Ba₂LaNbO₆ (010) [C2/m], film 12.3 angstroms in thickness by DFT (PBE) → mean distance to the nearest neighbour 2.179 Å, distance between the film's outermost nuclei 11.52 Å, shortest distance between two atoms 1.843 Å
Hf₂SnS₂Se₄ [Cm] by PBE+D3(BJ) → volume 24.1 Å³/atom
zinc-blende GaP [F-43m], neutral P vacancy, 32-atom cell by r2SCAN+D3(BJ)-ATM (remark: doubtful) → net spin moment of the cell 0.339 μB, largest spin moment on one atom 0.019 μB
1T-SnSe2 [P-3m1], sheet, 1 layer by PBE+D3(BJ) → electron effective mass 0.33 m_e
fluorite-type cobalt disilicide by DFT (PBE) → density of states within about 0.2 eV of the Fermi level 0.342 states/eV per atom, mean Fermi velocity 7.498 10⁵ m/s
indium monotelluride (InTe) [R3m], two-dimensional (2D) nanosheet, 2L by r2SCAN+D3(BJ) → electron effective mass 0.32 m_e
Ga₄Te₂SeS [P3m1], Vac_Ga× center (site 1 of 4), simulation box of 32 atoms by PBE+D3(BJ) (remark: doubtful) → net spin moment of the cell 0.165 μB, largest spin moment on one atom 0.018 μB
α-copper metavanadate (100) [P1̄], film 10.0 angstroms in thickness by DFT (LDA) (remark: doubtful) → magnetic moment 0.04 μB/atom
MnHgSeTe (112̄0) [P3m1], film 6.6 angstroms in thickness by SevenNet-0 (machine-learned potential) (remark: not the ground state) → surface energy 0.20 J/m2
HfO2, (001) film, about 10 Å thick, with Se for the outermost O by DFT (PBEsol) → calculated smallest direct gap 2.425 eV
rutile vanadium dioxide (100) [P4₂/mnm], film 11.5 angstroms in thickness by DFT (PBE) → surface energy 0.45 J/m2
NbMoPd2Si2 [Pmn21] by vdW-DF-C09 → density of states within about 0.4 eV of the Fermi level 0.575 states/eV per atom
TaTi₃Si₄ [Pmmm] by DFT (PBEsol) → density of states within about 0.4 eV of the Fermi level 0.589 states/eV per atom
CrMoN2 [P3m1], neutral N vacancy (site 4 of 4), 32-atom cell by DFT (PBEsol) → density of states within about 0.4 eV of the Fermi level 0.542 states/eV per atom
MoWCr2Si8 [P-1] by DFT (PBE) → density of states within about 0.4 eV of the Fermi level 0.161 states/eV per atom
PdPb2 [I4/mcm] by DFT (PBE) → formation energy -0.20 eV/atom
zirconium oxide (ZrO₂), (100) slab, thickness: approx. 9 Å by WC → ionization potential 5.09 eV
thorium dodecaboride (ThB₁₂) [Fm3̄m], (001) surface, film 11.3 angstroms in thickness by r2SCAN+SOC (remark: doubtful: the average over energy may be far from the value at the Fermi level itself, and can even change the other way) → density of states within about 0.2 eV of the Fermi level 0.271 states/eV per atom
HgIn, (112̄0) slab, thickness: approx. 7 Å by DFT (PBEsol) → density of states within about 0.2 eV of the Fermi level 0.447 states/eV per atom
Ba₂TiZrO₆ [P4/mmm] by DFT (PBEsol) → volume 13.6 Å³/atom
In4GaP5 [Cm], neutral Ga-on-P antisite (site 2 of 5), 30-atom cell, from the pure elements by PET-OMat-S+D3(BJ) (machine-learned potential) → formation energy 2.10 eV
W4Se5S3 [Cm] by r2SCAN+D3(BJ) → calculated widest gap near the Fermi level 1.099 eV, calculated gap between filled and empty levels 1.099 eV
TaMoN₂ [P3̄m1] by SevenNet-l3i5 (machine-learned potential) (remark: without LO-TO splitting) → highest zone-center phonon 369 cm-1
Ga₄As₃Sb [R3m], Sn_Ga center (site 2 of 4), Sn doping level: 25% by DFT (r2SCAN) (remark: doubtful) → net spin moment of the cell 0.365 μB, largest spin moment on one atom 0.066 μB
Sn4S7Se [P1] by revPBE+D3(BJ) → calculated widest gap near the Fermi level 1.055 eV, calculated gap between filled and empty levels 1.055 eV
diamond cubic tin by DFT (PBE) → volume 36.5 Å³/atom [experiment: volume 34.19 Å³/atom (diffraction)]
MoTeSe, sheet by DFT (r2SCAN) → lattice constant a 3.439 Å, lattice constant b 5.945 Å, mean distance to the nearest neighbour 2.596 Å, height between the outermost atoms 3.629 Å, mean distance from Te to its 3 nearest neighbours 2.718 Å
HfZrO4 [I41/a] by DFT (PBEsol) → volume 11.0 Å³/atom
Ge₃Si₂C [P3m1], Sb_Si center (next to 4 Ge), 1 of 8 replaced by AM05 → density of states within about 0.4 eV of the Fermi level 0.157 states/eV per atom
NbS2, neutral S vacancy in a sheet, 36-atom cell by DFT (LDA) (remark: doubtful) → work function 5.55 eV
SrAl₄ [I4/mmm], Nᵢ× center, simulation box of 25 atoms by DFT (PBEsol) → density of states within about 0.4 eV of the Fermi level 0.266 states/eV per atom
Nb₃MoS₈ [R3m], two-dimensional (2D) nanosheet, 1L by PBE+D3(BJ) → work function 6.05 eV